Computed values

Formula, Space group, Case, Functional, Remark, Volume [Å3/atom], measured
BiSnIn, "Pnma, no. 62", -, r²SCAN, -, 29, -
TiZrHf6P2, "P4/mmm, no. 123", -, r2SCAN+D3(BJ), -, 22, -
HfZrTaSe6, P3m1, -0.5% biaxial strain in the (0001) plane, rev-vdW-DF2, -, 24, -
Pt9MnSc2, "I4/mmm, no. 139", "I4/mmm site ordering, fraction of unlike pairs = 67%", PET-OMat-S (machine-learned potential), not the ground state, 16, -
TiSOCl6, "P-1, no. 2", at p = 3 GPa, rev-vdW-DF2, -, 21, -
beta-tungsten oxide (W10O29), -, -, r²SCAN, -, 14, volume 13.67 Å³/atom (diffraction)
Cu2ThSb2, "P-3m1, no. 164", -, OFR2, -, 23, -
TaCr2InB4, Pmmm, -, GGA-PBEsol, -, 10, -
InSiO3, "P-31m, no. 162", -1% [1-100] uniaxial strain, r²SCAN, -, 13, -
Mo2Ta4ZrHfC6, "Pm, no. 6", -, HSE, -, 12, -
LaYNa2Te4, "P2/m, no. 10", -, MACE-MPA-0 (machine-learned potential), -, 34, -
C4H5F3O3, P-1, -, PET-OMat-S+D3(BJ) (machine-learned potential), -, 10, "volume 9.98 Å³/atom (100 K, diffraction)"
ZnTe, "P6422, no. 181", -1.2% isotropic strain within the (11-20) plane, GGA-PBEsol, -, 25, unstrained ZnTe (F-43m): volume 28.08 Å³/atom (diffraction)
WSTe, "P2/m, no. 10", -, rVV10, -, 22, -
ZnNi8, "I4/mmm, no. 139", -, PET-OMat-S (machine-learned potential), -, 11, -
PdIn2F5, P4/mmm, -, GGA-PBEsol, -, 18, -
ZrGe5N8, I-4, -, r²SCAN, -, 12, -
scheelite WSrO4, "I41/a, no. 88", -, HSE, -, 15, -
CuCo4Se8, "F-43m, no. 216", -, r²SCAN, -, 19, -
rutile-type WO2, -, at p = 3 GPa, GGA-PBEsol, -, 11, WO2 (P21/c) at ambient pressure: volume 11.09 Å³/atom (diffraction)
ZnSr4, "I4/mmm, no. 139", +2.4% isotropic strain within the (100) plane, PET-OMAD-S (machine-learned potential), -, 44, -
RuTiHf2, "P4/mmm, no. 123", -, rSCAN, -, 18, -
Ta2W, "P-1, no. 2", -, EAM (force field), -, 17, -
C2H6Cl2SO, "P21, no. 4", at p = 4 GPa, rVV10, -, 10, -